{"formula": "KIO3 (potassium iodate)", "sg": "#146", "xc": "r2SCAN meta-GGA", "mean atomic volume [Å³ per atom]": 17.8, "lab value": "KIO3 (P1): volume = 17.76 Å³/atom (diffraction)"}
{"formula": "BaZr2Se4", "sg": "#11", "xc": "r2SCAN+rVV10", "mean atomic volume [Å³ per atom]": 28.0}
{"formula": "TaW2Te6", "sg": "#8", "xc": "rev-vdW-DF2", "mean atomic volume [Å³ per atom]": 25.6}
{"formula": "RbTlO", "sg": "#12", "xc": "r2SCAN+rVV10", "mean atomic volume [Å³ per atom]": 24.8}
{"formula": "Sr2AlAsO6", "sg": "#225", "xc": "HSE06 hybrid DFT", "mean atomic volume [Å³ per atom]": 10.7}
{"formula": "ThSbTe", "sg": "#71", "xc": "GGA-PBE", "mean atomic volume [Å³ per atom]": 32.4}
{"formula": "Ti3N", "sg": "#162", "xc": "r2SCAN meta-GGA", "mean atomic volume [Å³ per atom]": 13.9}
{"formula": "CsW3O9", "sg": "#191", "xc": "r2SCAN meta-GGA", "mean atomic volume [Å³ per atom]": 13.9}
{"formula": "Ca3CoGaO6", "sg": "#167", "xc": "r2SCAN meta-GGA", "mean atomic volume [Å³ per atom]": 11.2}
{"formula": "TaC", "sg": "P63/mmc", "xc": "r2SCAN meta-GGA", "mean atomic volume [Å³ per atom]": 11.1, "lab value": "TaC (Fm-3m): volume = 11.04 Å³/atom (diffraction)"}
{"formula": "BaN", "sg": "#12", "xc": "HSE06 hybrid DFT", "mean atomic volume [Å³ per atom]": 30.9}
{"formula": "Bi2CdSnO6", "sg": "Pc", "xc": "r2SCAN meta-GGA", "mean atomic volume [Å³ per atom]": 14.2}
{"formula": "KSb(BO3)2", "sg": "#147", "xc": "r2SCAN meta-GGA", "mean atomic volume [Å³ per atom]": 14.0, "lab value": "KSb(BO3)2 (Cc): volume = 12.15 Å³/atom (293 K, diffraction)"}
{"formula": "Ba2Nb5O9", "sg": "#123", "xc": "r2SCAN meta-GGA", "mean atomic volume [Å³ per atom]": 13.4, "lab value": "volume = 13.29 Å³/atom (diffraction)"}
{"formula": "KLi5Se3", "sg": "#38", "xc": "r2SCAN+rVV10", "mean atomic volume [Å³ per atom]": 19.1}
{"formula": "Mg4Pt5ZnGe5", "sg": "#119", "xc": "r2SCAN meta-GGA", "mean atomic volume [Å³ per atom]": 18.1}
{"formula": "PtGaAl", "sg": "F-43m", "xc": "GGA-PBE", "mean atomic volume [Å³ per atom]": 17.7}
{"formula": "KNaB2O4", "sg": "#148", "xc": "r2SCAN meta-GGA", "mean atomic volume [Å³ per atom]": 12.5}
{"formula": "cubic Laves phase CuBe2", "xc": "r2SCAN meta-GGA", "mean atomic volume [Å³ per atom]": 8.8}
{"formula": "Na2BeF4 (disodium tetrafluoroberyllate)", "sg": "#70", "xc": "r2SCAN meta-GGA", "mean atomic volume [Å³ per atom]": 11.8, "lab value": "Na2BeF4 (P21/c): volume = 12.51 Å³/atom (diffraction)"}
{"formula": "wurtzite boron monophosphide", "sg": "#186", "xc": "HSE06 hybrid DFT", "mean atomic volume [Å³ per atom]": 11.6, "lab value": "BP (F-43m): volume = 11.68 Å³/atom (diffraction)"}
{"formula": "PbTe (lead monotelluride)", "sg": "#194", "xc": "r2SCAN+rVV10", "mean atomic volume [Å³ per atom]": 34.6, "lab value": "PbTe (Fm-3m): volume = 33.61 Å³/atom (298 K, diffraction)"}
{"formula": "K2PtSe2", "sg": "#71", "xc": "r2SCAN+rVV10", "mean atomic volume [Å³ per atom]": 26.4}
{"formula": "half-Heusler YPdBi", "sg": "F-43m", "xc": "r2SCAN+rVV10", "mean atomic volume [Å³ per atom]": 24.6}
{"formula": "Li2BaSrBi2", "sg": "P-3m1", "xc": "r2SCAN+rVV10", "mean atomic volume [Å³ per atom]": 30.9}
{"formula": "CuTiS2", "sg": "#6", "xc": "r2SCAN+rVV10", "mean atomic volume [Å³ per atom]": 16.6}
{"formula": "BiCl3 (bismuth(III) chloride)", "sg": "#63", "xc": "optB86b-vdW", "mean atomic volume [Å³ per atom]": 25.2, "lab value": "BiCl3 (Pna21): volume = 27.58 Å³/atom (diffraction)"}
{"formula": "YThC2N", "sg": "Cm", "xc": "r2SCAN meta-GGA", "mean atomic volume [Å³ per atom]": 15.3}
{"formula": "CuScTe2", "sg": "P3m1", "xc": "HSE06 hybrid DFT", "mean atomic volume [Å³ per atom]": 26.3}
{"formula": "BaAgSn3", "sg": "#107", "xc": "GGA-PBEsol", "mean atomic volume [Å³ per atom]": 28.0}
{"formula": "GeSiO3", "sg": "R-3", "xc": "rev-vdW-DF2", "mean atomic volume [Å³ per atom]": 12.4}
{"formula": "PdHg", "sg": "#129", "xc": "r2SCAN meta-GGA", "mean atomic volume [Å³ per atom]": 18.3, "lab value": "PdHg (P4/mmm): volume = 16.91 Å³/atom (diffraction)"}